Computed values

| Formula | Symmetry | System | Theory | Remark | Electron affinity [eV] | experiment |
|---|---|---|---|---|---|---|
| strontium hafnate (SrHfO3) | Pnma | (100) surface plane, 5.8 Å thick film | vdW-DF-C09 | - | 1.30 | - |
| MoW2S6 | - | point defect V_Mo^0 in a sheet, 36 atoms per supercell | PBE+rVV10L | - | 5.43 | - |
| KInS2 (11-20) | R-3m | 5.9 Å thick film | PBEsol | - | 2.84 | - |
| bismuth telluride (Bi2Te3) | R-3m | two-dimensional crystal, 3 ML | PBE+D3 | - | 4.34 | Bi2Te3 (R-3m): electron affinity 5.2 eV |
| InSc2BN4 (010) | Cm | 3.4 Å thick film | HSEsol | doubtful: the cells may differ in a second way, such as a distortion that only some of them made, so their differences needn't come from the stated change | 3.12 | - |
| BiSb3S2Te4 | - | two-dimensional crystal | TPSS | - | 4.35 | - |
| gallium arsenide (GaAs) | - | (10-10)-oriented slab, t ≈ 10 Å, outermost As atoms replaced with Sb | PBEsol | - | 3.95 | - |
| corundum-type indium oxide (0001) | - | 7.3 Å thick film | HSE06@PBE | - | 4.90 | In2O3 (Ia-3): electron affinity 4.3 eV |
| yttrium scandate (YScO3) | P3m1 | (11-20) surface plane, 7.1 Å thick film | HSEsol | - | 1.38 | - |
| orthorhombic magnesium silicon nitride (010) | - | 9.7 Å thick film | LDA | - | 2.67 | - |
| α-tin selenide | Pnma | two-dimensional crystal, 3 ML | rev-vdW-DF2 | - | 3.83 | SnSe (orthorhombic (GeS-type, Pnma)): electron affinity 4.03 eV ((100) face, photoemission plus optical absorption) |
| NaSnN (11-20) | P63mc | 6.6 Å thick film | HSE06 | - | 2.44 | - |